compound & symmetry & system & theory & remark & computed VBM–CBM gap [eV] & lab value \\
\hline
K2Li4LaAcAs4 & C2/m & - & HSEsol+SOC & - & 1.35 & - \\
Sr4HfPbO8 & P2/m & - & DFT-PBEsol & - & 1.90 & - \\
YScInN3 & P2/m & - & HISS & - & 2.71 & - \\
TaSi4C4Sn & P3m1 & - & optB88-vdW & - & 0.00 & - \\
InGeTe2 & R-3m & biaxially strained by +1.5% in the (0001) plane & BEEF-vdW & - & 0.00 & - \\
CuNb2S5O & P1 & - & PBEsol+U & - & 0.00 & - \\
TaGa3 & Fmmm & - & DFT-HSE06 & - & 0.00 & - \\
SrNi2Ga3 & P6/mmm & - & DFT-HSE06 & - & 0.00 & - \\
ZrAgZnIn & P4mm & - & DFT-PBEsol & - & 0.00 & - \\
Ca2InSbO6 & C2/m & biaxially strained by -0.8% in the (100) plane & RS-DDH & - & 4.73 & unstrained Ca2InSbO6 (P21/c): band gap 4.5 eV (powder, diffuse reflectance) \\
Rb2AuCuSe2 & C2/m & uniaxial strain ε = +1% along [001] & TASK & - & 2.36 & - \\
ordered AuIn0.5Ga0.5O2 & Pmma & - & r2SCANh & doubtful & 0.85 & - \\
Ti2Cu & Fmmm & - & LDA (VWN) & - & 0.00 & - \\
Rb2SCl6 & Fm-3m & - & DFT-HSE06 & - & 2.87 & - \\
SnS & Cmc21 & -4.5% biaxial strain in the (001) plane, other dimensions held & DFT-HSE06 & - & 0.99 & unstrained SnS (herzenbergite, Pnma): band gap 1.1 eV (indirect) \\
CdY3N & Pmmm & - & DFT (LDA) & - & 0.00 & - \\
Ca6SnO8 & Fm-3m & under 3 GPa pressure & DFT-r2SCAN & - & 3.94 & - \\
ordered Sn0.5Ge0.25Si0.25 & P-4m2 & under 4 GPa pressure & DFT (LDA) & doubtful: the gap is so narrow that the bands may be crossed or inverted & 0.12 & - \\
ordered In0.5Ga0.25Al0.25P0.75Sb0.25 & Cm & - & PBE0 & - & 1.52 & - \\
Zr2AuCd & P4mm & - & DFT-PBEsol & - & 0.00 & - \\
Cs2Li4Br5Cl & I-42m & - & PBEsol+D3(BJ) & - & 4.49 & - \\
NiSi & Pmmn & +4.5% shear strain between [010] and [100] & MN12-SX & - & 0.00 & unstrained NiSi (Pnma): band gap 0 eV (a metal, no gap) \\
Cs2Te5 & C2/m & lattice fixed to that of Rb2Te5 & MS2 & - & 0.65 & - \\
TiMoC & Pmn2_1 & - & HSE12+SOC & - & 0.00 & - \\
Sr3Bi2 & P-3m1 & - & DFT-PBEsol & - & 0.19 & - \\
LaAgMo2O8 & I-4 & - & MS1 & - & 2.64 & - \\
Bi3AsSe6 & R3m & +1% biaxial strain in the (0001) plane & HSE06+D3(BJ) & - & 0.49 & - \\
Sc3BiSeTe5 & Cm & - & rVV10 & - & 0.67 & - \\
NiAl & P6_3/mmc & - & DFT-HSE06 & - & 0.00 & NiAl (CsCl structure, Pm-3m): band gap 0 eV (metallic, no gap) \\
InBi & P4/nmm & +0.8% biaxial strain in the (001) plane & DFT-HSE06 & - & 0.00 & - \\
YIrZn & Cmcm & - & HISS & - & 0.00 & - \\
CdMg7S5Se3 & P3m1 & - & sX-LDA & - & 2.83 & - \\